Computed values

Task: estimate the DFT (PBEsol) result for NbMnSi (P-62m) ((0001)-plane biaxial strain: +1.5%).
Answer: volume per atom 13.5 Å³ per atom
In experiments on unstrained NbMnSi (P-62m), the volume is 14.07 Å³/atom (diffraction).

Task: estimate the GFN1-xTB (tight binding) result for InN (F-43m) (+3% biaxial strain in the (111) plane).
Answer: energy relative to the unstrained structure 12.25 meV atom⁻¹ and avg. in-plane stress (+ = tension) 3.740 GPa

Q: What does HSEsol give for Lu2InGaO6 (R3)?
A: The theoretical band-gap energy is 4.31 eV.

Q: What does WC give for Ti4CoAlN2 (P-6m2) (+3% strain along the [0001] axis, no transverse cell relaxation)?
A: The electronic density of states near the Fermi level (within about 0.2 eV) is 0.782 states/eV per atom, the energy relative to the unstrained structure is 11.20 meV atom⁻¹ and the σ (uniaxial, tension positive) is 9.281 GPa.